InB2N3 (P63/m) (at 3 GPa) was studied in B1WC, where its computed smallest direct gap equals 2.791 eV.
Within r2SCAN+D3(BJ), trigonal Cu2Al3 (P-3m1) (biaxially strained by +1.6% in the (10-10) plane) is found to have a density of states within about 0.2 eV of the Fermi level of 0.232 states/eV per atom.
orthorhombic RhB2 (Pmmn) was studied in r2SCAN, where its density of states within about 0.2 eV of the Fermi level equals 0.446 states/eV per atom.
Rh5Fe (P4/mmm) (at 5 GPa) was studied in PBEsol+DMFT (remark: not the ground state), where its largest lasting moment of a d shell in the paramagnet equals 1.849 μB, its largest instantaneous moment of a d shell equals 2.461 μB and its mass enhancement of the quasiparticles equals 2.195.
Mg4In3Sn (P4/mmm) was studied in HSE06 (remark: doubtful), where its density of states within about 0.2 eV of the Fermi level equals 0.330 states/eV per atom.
orthorhombic Co3Au2AgPb2 (Amm2) was studied in r2SCAN, where its net magnetic moment equals 0.7 μB/atom.
Within PBEsol, CsVCl3 (P63/mmc) (+0.5% biaxial strain in the (0001) plane) (remark: doubtful: the run may have ended in a false, metastable or unconverged electronic or spin state) is found to have a largest spin moment on one atom of 1.866 μB, an energy relative to the unstrained cell of -0.111 meV/atom and a mean in-plane stress, positive in tension of 0.199 GPa. Measurements on unstrained CsVCl3 (CsNiCl3 type, P63/mmc) find an ordered moment of 1.9 μB (single crystal, for V, extrapolated to 0 K).
Within HSEsol, orthorhombic C2Cl2FNS (P2_12_12_1) (biaxially strained by +3.6% in the (001) plane) is found to have a mean electron effective mass of 2.97 m_e.
Within PBEsol, orthorhombic Fe3B (triiron boride) (Pnma) (uniaxial [001] strain of +1.5%, laterally clamped) is found to have a density of states within about 0.4 eV of the Fermi level of 1.006 states/eV per atom, a spin polarisation near the Fermi level of 6.87 %, a largest spin moment on one atom of 2.105 μB, an energy relative to the unstrained cell of 2.538 meV/atom and a uniaxial stress, positive in tension of 4.897 GPa.
Within PBEsol, rhombohedral CdGeN2 (cadmium germanium nitride) (R-3m) is found to have a density of states within about 0.2 eV of the Fermi level of 0.176 states/eV per atom, a mean Fermi velocity of 2.656 10⁵ m/s, an elastic constant C11 of 97.14 GPa, an elastic constant C12 of 51.19 GPa, an elastic constant C13 of 69.75 GPa and an elastic constant C33 of 243.2 GPa.
Within LDA, Mn2FeCoC4 (I-4) is found to have a density of states within about 0.2 eV of the Fermi level of 0.515 states/eV per atom, a spin polarisation near the Fermi level of -79.02 % and a largest spin moment on one atom of 0.545 μB.
Within PET-OMat-S (machine-learned potential), Heusler GdAg2In is found to have a volume of 22 Å³/atom. As measured, it has a volume of 21.12 Å³/atom (diffraction).
Within PET-OMat-S (machine-learned potential), LaPd4Al3 (C2/m) (+1% biaxial strain in the (0001) plane) is found to have a volume of 18 Å³/atom.
rhombohedral TaNb2N3 (R32) was studied in r2SCAN, where its computed band gap equals 0.0 eV.
tetragonal CaO2 (calcium peroxide) (I4/mmm) (12 GPa) was studied in AM05, where its volume equals 11 Å³/atom.
Within HSE06, Ni9ZnSb2 (P4/mmm) is found to have a net magnetic moment of 0.2 μB/atom.
Within PBEsol, monoclinic GdC2 (gadolinium dicarbide) (C2/m) is found to have a lowest optical phonon at the zone centre (negative if imaginary) of 100.6 cm⁻¹.
Within HSE06, CaSbO3 (C2/m) is found to have a volume of 14 Å³/atom.
Within ADP (force field), cubic TaCu2 (Fd-3m) is found to have a volume of 14 Å³/atom.
orthorhombic tin monoselenide (Pnma) (+6.75% [100]/[001] shear strain) was studied in r2SCAN+rVV10, where its computed smallest direct gap equals 1.123 eV. When unstrained SnSe (orthorhombic layered Pmcn, Pnma) is measured, the smallest direct gap is 1.05 eV (300 K, polarised white-light reflection/transmission).
Within r2SCAN+D3(BJ), tetragonal Ca3Fe2O5Br2 (I4/mmm) (biaxially strained by -4.5% in the (001) plane) is found to have a net magnetic moment of 0.7 μB/atom.
Within r2SCAN, InNbO4 (P2/c) (+1.5% uniaxial strain along [010]) is found to have a computed band gap of 3.7 eV.
Within HSE06, monoclinic ZrMoWO8 (Cm) (12 GPa) is found to have a computed smallest direct gap of 4.580 eV.
Within PBEsol, rhombohedral Ba4BiO6 (R-3c) (biaxially strained by -1.2% in the (10-10) plane) is found to have a density of states within about 0.4 eV of the Fermi level of 0.235 states/eV per atom, an energy relative to the unstrained cell of 2.375 meV/atom and a mean in-plane stress, positive in tension of -1.757 GPa.